Simulation summary

Task: estimate the optB88-vdW result for monoclinic CdHfNbC (space group P2/m).
Answer: D(E) averaged from about 0.2 eV below to about 0.2 eV above EF 0.582 states/eV per atom

Q: What does PET-MAD-S 1.6+D3(BJ) (machine-learned potential) give for triclinic C4H5F3O3 (space group P-1) (at 6 gigapascals)?
A: The cell volume per atom is 7.7 Å3/atom.

Q: What does PET-OMat-S (machine-learned potential) give for tetragonal Co5GaAs (space group P4/mmm)?
A: The polycrystalline shear modulus in the Voigt-Reuss-Hill approximation is 52.10 GPa, the VRH-averaged elastic modulus E is 141.7 GPa, the single-crystal elastic constant C11 is 253.7 GPa, the single-crystal elastic constant C12 is 92.71 GPa, the single-crystal elastic constant C13 is 158.1 GPa and the single-crystal elastic constant C33 is 192.9 GPa.

Q: What does HSE06 hybrid DFT give for rhombohedral Cd5Zn2Se2Te5 (space group R3m) (uniaxial strain ∥ [0001]: +0.8%)?
A: The computed minimum direct band gap is 1.028 eV.

In experiments on unstrained Ta2B (I4/mcm), the volume is 13.56 Å³/atom (diffraction).
Task: estimate the GGA-PBEsol result for Ta2B (space group I4/mcm) (-1.5% uniaxial strain along [100]).
Answer: cell volume per atom 13.3 Å3/atom

Q: What does GGA-PBEsol give for orthorhombic LiHfNO (space group Pmmn) (remark: without LO-TO splitting)?
A: The highest-frequency Γ mode without LO–TO splitting is 627 1/cm.

Q: What does PET-OMat-S (machine-learned potential) give for monoclinic K2TiBr4I2 (space group C2/m) (remark: without LO-TO splitting)?
A: The highest-frequency Γ mode without LO–TO splitting is 247 1/cm.

Q: What does r2SCAN meta-GGA give for rhombohedral CuMoF6 (space group R-3) (remark: doubtful: it includes the strain energy of another functional's geometry)?
A: The formation energy is -2.35 eV per atom.

Q: What does r2SCAN meta-GGA give for orthorhombic Ba2ZnAl (space group Imm2) (under biaxial strain of -2.25% in the (100) plane) (remark: doubtful: the k-mesh, or the interpolation on it, may be too coarse)?
A: The D(E) averaged from about 0.2 eV below to about 0.2 eV above EF is 0.789 states/eV per atom, the average Fermi velocity is 3.763 10⁵ m/s and the energy difference ΔE with respect to the unstrained lattice is 6.995 meV per atom.

Q: What does PET-OMat-S (machine-learned potential) give for monoclinic BaSrNi2Rh4In8 (space group P2/m)?
A: The lowest optical phonon frequency at Γ (imaginary shown as negative) is 46.55 1/cm.

Q: What does HSE06 hybrid DFT give for orthorhombic W2Ru5Ni (space group Amm2)?
A: The D(E) averaged from about 0.2 eV below to about 0.2 eV above EF is 0.399 states/eV per atom, the polycrystalline shear modulus in the Voigt-Reuss-Hill approximation is 182.5 GPa, the VRH-averaged elastic modulus E is 464.4 GPa, the ν_VRH is 0.273, the longitudinal sound speed in the polycrystalline material is 6.377 km s⁻¹ and the polycrystalline shear wave velocity is 3.566 km s⁻¹.

Q: What does r2SCAN meta-GGA give for rhombohedral PuO (space group R-3m)?
A: The magnetic moment is 0.00 μB/atom.

Q: What does GGA-PBEsol give for rhombohedral Rh2RuAl4 (space group R3m) (under biaxial strain of -1% in the (0001) plane) (remark: doubtful: the average over energy may be far from the value at the Fermi level itself, and can even change the other way)?
A: The D(E) averaged from about 0.2 eV below to about 0.2 eV above EF is 0.566 states/eV per atom.

Q: What does PET-OMAD-S+D3(BJ) (machine-learned potential) give for C7H11NO4 (space group P21) (at 4 GPa) (remark: without LO-TO splitting)?
A: The highest-frequency Γ mode without LO–TO splitting is 3387 1/cm.

Task: estimate the r²SCAN+D3(BJ) result for monoclinic C5H13O3P (space group P2_1/c) (at 2 gigapascals) (remark: doubtful).
Answer: effective mass of electrons 1.17 m_e

Task: estimate the r2SCAN meta-GGA result for tetragonal Pt3HgIn2 (space group P4/mmm) (under biaxial strain of +1.5% in the (001) plane).
Answer: out-of-plane strain ε⊥ for the (001) orientation -2.575 %

Task: estimate the LAK result for cubic Rb2LiAlH6 (space group Fm-3m).
Answer: onset energy of strong light absorption (abs. coeff. 10/μm) 5.506 eV, R(589 nm) 9.034 %, refractive index at 589 nm 1.859, extinction coefficient κ (λ = 589 nm) 0.000, refractive index at 193 nm 2.439 and extinction coefficient κ (λ = 193 nm) 1.550

Task: estimate the AM05 result for tetragonal Cd2Hg2ZnTe5 (space group I-4m2) (remark: doubtful: the gap is so narrow that the bands may be inverted).
Answer: hole effective mass mh* harmonically averaged over directions 0.064 m_e

Q: What does DFT-LDA give for CsCl-type barium sulfide (at 6 gigapascals) (remark: doubtful)?
A: The hole effective mass mh* harmonically averaged over directions is 0.388 m_e.

Q: What does r2SCAN meta-GGA give for rhombohedral GeSb2Se2Te2 (space group R-3m) (at 2 gigapascals)?
A: The volume strain εV is -3.320 %.

Task: estimate the BLYP result for monoclinic TaRuCu3Pt (space group Cm) (Cm ordering, 33% unlike pairs) (remark: doubtful: it includes the strain energy of another functional's geometry).
Answer: ΔE relative to the R3m configuration 6.637 meV per atom

Task: estimate the PET-OMat-S (machine-learned potential) result for NdMgPO (space group R-3m) (+0.8% biaxial strain in the (11-20) plane).
Answer: cell volume per atom 19.4 Å3/atom

Task: estimate the DFT-LDA result for Hf3Se4Te2 (space group C2/m) (remark: doubtful: it includes the strain energy of another functional's geometry).
Answer: formation energy -1.14 eV per atom

Task: estimate the HSE06 hybrid DFT result for tetragonal AgZnSbO4 (space group I-4).
Answer: mass density 5.018 g/cm^3, avg. NN distance rNN 1.967 Å, a 5.226 Å and average nearest-neighbor distance at the 4-coordinate Sb site 1.882 Å

Q: What does mBEEF give for AuAg2Te2 (space group C2/m) (+2.4% biaxial strain in the (010) plane)?
A: The R(589 nm) is 49.23 %, the refractive index at 589 nm is 3.015, the extinction coefficient κ (λ = 589 nm) is 2.763, the refractive index at 193 nm is 1.276 and the extinction coefficient κ (λ = 193 nm) is 1.722.

Task: estimate the r²SCAN+SOC result for monoclinic Pd4AuCuSn4 (space group Pm) (uniaxial strain ∥ [010]: +3.6%).
Answer: D(E) averaged from about 0.2 eV below to about 0.2 eV above EF 0.330 states/eV per atom

Q: What does r2SCAN meta-GGA give for trigonal SrAgFeF6 (space group P-31c)?
A: The magnetic moment is 0.56 μB/atom.

Q: What does r²SCAN+D3(BJ) give for monoclinic Sn3SSe5 (space group Cm)?
A: The hole effective mass mh* harmonically averaged over directions is 0.441 m_e.

Q: What does HSE06+D3 give for C8H8ClNO6 (space group P-1) (at 6 GPa)?
A: The longest H bond length in the first coordination shell is 1.082 Å and the volume strain εV is -19.05 %.

Task: estimate the GGA-PBEsol result for tetragonal YCrPt6 (space group P4/mmm).
Answer: single-crystal elastic constant C11 295.6 GPa, single-crystal elastic constant C12 196.6 GPa, single-crystal elastic constant C13 174.9 GPa, single-crystal elastic constant C33 311.8 GPa, single-crystal elastic constant C44 102.4 GPa and ν_VRH 0.333

Q: What does r2SCAN meta-GGA give for orthorhombic GaAlBP3 (space group Imm2) (lattice parameters set to InAlBP3 values)?
A: The hole effective mass mh* harmonically averaged over directions is 0.276 m_e.

Q: What does GGA-PBEsol give for orthorhombic CrPd2 (space group Cmcm) (remark: not the ground state)?
A: The D(E) averaged from about 0.2 eV below to about 0.2 eV above EF is 1.319 states/eV per atom, the spin polarization P close to the Fermi level is 49.75 % and the largest local magnetic moment (spin contribution) is 2.621 Bohr magnetons.